trigonal In₃GaN₂As₂ [P3m1] was studied in PBEsol, where its volume per atom equals 20 A^3/atom. trigonal Sn₃Se₄Te₂ [P3m1] was studied in r2SCAN+D3(BJ), where its volume per atom equals 28 A^3/atom. Within HSE06, Sc3YAlN5 [I4mm] is found to have a volume per atom of 12 A^3/atom. trigonal B₂Al₄AsSb₅ [P3m1] was studied in PBEsol, where its volume per atom equals 24 A^3/atom. rhombohedral TiMoS₄ [R3m] (ε_[11̄00] = -2.4%, uniaxial) was studied in LDA, where its volume per atom equals 17 A^3/atom. Zn2SSe [P-4m2] (+1.6% biaxial strain in the (001) plane) was studied in PBEsol, where its volume per atom equals 21 A^3/atom. tetragonal FeCu₄S₄ [I4̄2m] (under 1.5 GPa pressure) was studied in r2SCAN+rVV10, where its volume per atom equals 16 A^3/atom. Na2Mg2SbAs [P4mm] (1 + 1 superlattice) was studied in r2SCAN, where its volume per atom equals 25 A^3/atom. Within AM05, tetragonal HfTi₂GaB [P4/mmm] is found to have a volume per atom of 16 A^3/atom. W4VRu [P4/mmm] was studied in SevenNet-0 (machine-learned potential), where its volume per atom equals 15 A^3/atom. Within r2SCAN+D3(BJ), rhombohedral Sc₂BiAsO₆ [R3m] is found to have a volume per atom of 15 A^3/atom. monoclinic CuCdI₃ [C2/m] was studied in vdW-DF2, where its volume per atom equals 38 A^3/atom. monoclinic PdAg₄Sn [C2/m] was studied in PBEsol, where its volume per atom equals 17 A^3/atom. SnO [Fm-3m] was studied in r2SCAN, where its volume per atom equals 16 A^3/atom. When SnO (P4/nmm) is measured, the volume is 17.48 Å³/atom (diffraction). Within PBEsol, monoclinic AgMgInSe₃ [Cm] is found to have a volume per atom of 27 A^3/atom. Within LDA, Hf4RhAg [P4/mmm] is found to have a volume per atom of 19 A^3/atom. Within r2SCAN+D3(BJ)-ATM, B3AlP3As [Pmm2] is found to have a volume per atom of 14 A^3/atom. BeO [P42/mnm] was studied in Tersoff (force field), where its volume per atom equals 8 A^3/atom. When it is measured, the volume is 6.97 Å³/atom (diffraction). tetragonal NaAuF₄ [I4/mcm] was studied in LDA, where its volume per atom equals 13 A^3/atom. As measured, it has a volume of 13.90 Å³/atom (diffraction). Within PBEsol, rhombohedral Ta₂VCo₃ [R3̄m] is found to have a volume per atom of 13 A^3/atom. tetragonal Zr₄Ta₄CuAu₃ [I4mm] was studied in MACE-MPA-0 (machine-learned potential), where its volume per atom equals 19 A^3/atom. Within r2SCAN, tetragonal K₂Ca₂PAs [P4mm] is found to have a volume per atom of 32 A^3/atom. Within PBEsol, La3Lu3Bi2O6 [Cm] is found to have a volume per atom of 19 A^3/atom. monoclinic RbTlCuAuI₄ [C2] (ε_[100] = +0.5%, uniaxial) was studied in r2SCAN+D3(BJ), where its volume per atom equals 38 A^3/atom.